First-principles data

MnBi2Te4 [R-3m] by PBE+D3(BJ) (remark: not the ground state) → mean atomic volume 30.5 Å3/atom [experimental value: volume 31.69 Å³/atom (diffraction)]
tantalum monophosphide [I41md], on the lattice of TaAs by DFT (PBE) → G_VRH 92.42 GPa, E_Hill 222.9 GPa, elastic modulus C11 239.9 GPa, elastic modulus C12 87.12 GPa, elastic modulus C13 69.64 GPa, elastic modulus C33 209.0 GPa
Co5BiO12 [C2/m] by PBE+D3(BJ) → calculated electronic band gap 0.00 eV
Ge3Hf3N8 [P-6] by SevenNet-0 (machine-learned potential) → mean atomic volume 14.9 Å3/atom
PbSi4CGe4 [R3m] by LAK → N(E) within ~0.2 eV of EF 0.127 states/eV per atom
ordered In0.875Al0.125As0.75Sb0.25 [Pm] by PET-OMat-S (machine-learned potential) (remark: without LO-TO splitting) → maximum zone-center phonon frequency (no LO-TO splitting) 314 cm⁻¹
NaMnWO4 [P4122] by PBE+U → E_form -2.10 eV atom⁻¹
aluminium [Fm-3m] by DFT (PBE) → electronic DOS g(EF) 0.396 states/eV per atom, mean magnitude of the group velocity on the Fermi surface 15.10 10⁵ m/s, G_VRH 31.52 GPa, E_Hill 83.41 GPa, elastic modulus C11 114.4 GPa, elastic modulus C12 60.70 GPa [experimental value: shear modulus 26 GPa (bulk), Young's modulus 69 GPa (wire), C11 105.6 GPa (single crystal, 298 K), C12 62.2 GPa (fcc, single crystal, 298 K)]
La3Ni4Si4 [Immm] by DFT (r2SCAN) → N(E) within ~0.4 eV of EF 0.725 states/eV per atom
CuMnSb [I-4m2], +2% uniaxial strain along [001] by DFT (PBEsol) → net magnetization 0.00 μ_B/atom
ordered Ge0.5Si0.5O2 [Cmmm], +2% biaxial strain in the (001) plane by PET-OMat-S+D3(BJ) (machine-learned potential) → mean atomic volume 9.0 Å3/atom
RuPdCo2Ge4 [Pm] by RPBE (remark: doubtful: it includes the strain energy of another functional's geometry) → E_form -0.14 eV atom⁻¹
sodium cobalt oxide [Pmmn] by LDA+U → calculated electronic band gap 0.00 eV
Ag2MnGeSe4 [I-42m], on the lattice of Ag2MnGeTe4 by DFT (PBEsol) → mean nearest-neighbour distance 2.632 Å, mean distance between the selenium site and the 2 closest atoms 2.494 Å
InB3N3As [Pmm2] by PBE+D3(BJ) → E_form 0.12 eV atom⁻¹
NiPtSi2 [P21], at 12 GPa by DFT (PBEsol) → electronic DOS g(EF) 0.183 states/eV per atom
WNb3 [P4/mmm], +0.8% biaxial strain in the (100) plane by DFT (PBEsol) → N(E) within ~0.2 eV of EF 1.077 states/eV per atom, energy relative to the unstrained structure 1.217 meV atom⁻¹, ⟨σ∥⟩ (tension positive) 1.441 GPa
ordered In0.5Ga0.5As [Amm2] by PET-MAD-S 1.6+D3(BJ) (machine-learned potential) → G_VRH 32.59 GPa, E_Hill 82.80 GPa, VRH Poisson's ratio 0.270, Vickers hardness HV from an empirical formula 4.921 GPa, polycrystalline longitudinal sound velocity 4.329 km/s, transverse sound velocity vt of the polycrystalline aggregate 2.429 km/s
CoCu [R-3m] by SevenNet-0 (machine-learned potential) (remark: without LO-TO splitting) → maximum zone-center phonon frequency (no LO-TO splitting) 251 cm⁻¹
MgSn3O4 [P4mm] by DFT-LDA (remark: doubtful: it includes the strain energy of another functional's geometry) → E_form -1.75 eV atom⁻¹
manganese monophosphide [P63/mmc] by DFT (r2SCAN) (remark: not the ground state) → net magnetization 1.47 μ_B/atom [experimental value: MnP (Pnma): saturation moment per atom 0.645 μB (0 K)]
rhombohedral tungsten(IV) sulfide, at 1 GPa by PET-OMAD-S+D3(BJ) (machine-learned potential) → mean atomic volume 16.2 Å3/atom [experimental value: WS2 (R3m) at ambient pressure: volume 17.74 Å³/atom (diffraction)]
AgAuSSe [R3m] by DFT-LDA → N(E) within ~0.2 eV of EF 0.774 states/eV per atom, mean magnitude of the group velocity on the Fermi surface 4.908 10⁵ m/s
InGaAlP3 [P3m1], on the lattice of InGaAlAs3 by DFT (r2SCAN) → calculated Eg (direct) 1.036 eV